DFT results

formula	space group	system	theory	remark	result	measured
Ni₅GeAs₂	Immm	(001)-oriented surface, 11.2 Å film	LDA	-	work function 5.00 eV	-
La4AuZn2Al	C2/m	-	PBEsol	-	density of states within about 0.4 eV of the Fermi level 0.875 states/eV per atom	-
M'-yttrium tantalate	P2/c	-	r²SCAN	-	lattice constant a 5.116 Å; lattice constant b 5.459 Å; lattice constant c 5.305 Å	a = 5.295, b = 5.46, c = 5.108 Å (M' monoclinic, 300 K, P2/a setting, powder XRD, on the paper's own axes)
intermetallic Mg₅Zn₄Al₄	I4/m	(101)-oriented surface, 7.6 Å film	PBEsol	-	work function 3.92 eV	-
intermetallic La₂Pd₂Au₃	C2/m	neutral B interstitial defect, 28-atom cell, from the pure elements	HSE06	doubtful: it includes the strain energy of another functional's geometry	formation energy 1.70 eV	-
silver cadmium gallium oxide (AgCd₂GaO₄)	I4̄2m	(100)-oriented surface, 10.2 Å film	r²SCAN	-	surface energy 1.22 J/m²	-
yttrium nickel germanide (YNiGe₂)	Cmcm	(100)-oriented surface, 10.1 Å film	SOGGA	-	density of states within about 0.2 eV of the Fermi level 0.584 states/eV per atom	-
intermetallic PtAuAgZn	P4mm	-	r²SCAN	-	density of states within about 0.2 eV of the Fermi level 0.254 states/eV per atom; mean Fermi velocity 10.68 10⁵ m/s	-
CuIn₂AsTe₂	F222	-	vdW-DF3-opt2	-	volume 30.0 Å³ per atom	-
Sc₄SnGeO₄	Cmmm	-	PBEsol	-	formation energy -2.50 eV per atom	-
cesium zinc arsenide (Cs₄ZnAs₂)	R3̄m	(112̄0)-oriented surface, 6.2 Å film	r²SCAN+SOC	doubtful: it includes the strain energy of another functional's geometry	surface energy 0.17 J/m²	-
intermetallic CoNi₃	Imm2	(100)-oriented surface, 4.9 Å film	HSE06	doubtful: the run may have ended in a false, metastable or unconverged electronic or spin state	density of states within about 0.2 eV of the Fermi level 0.168 states/eV per atom; spin polarisation near the Fermi level 18.77 %; largest spin moment on one atom 2.193 μB	-
AgCuIn₂Sn₂S₈	Imm2	neutral S vacancy (next to 1 Cu, 2 In and 1 Sn), 28-atom cell	SCAN+rVV10	-	calculated gap between filled and empty levels 0.000 eV	-
CaSc₂SiN₄	Cmcm	neutral Sc vacancy, 48-atom cell, from the pure elements	PBEsol	doubtful	formation energy 9.93 eV	-
Mg3HfZr2Ni3	Amm2	-	AM05	doubtful: it includes the strain energy of another functional's geometry	energy of mixing from MgZrNi and MgHfNi in the P-62m structure -0.058 meV/atom	-
beta-diniobium carbide	P3̄1m	W incorporated on the Nb sublattice, 1 in 18	HSE06	-	density of states within about 0.4 eV of the Fermi level 0.307 states/eV per atom	-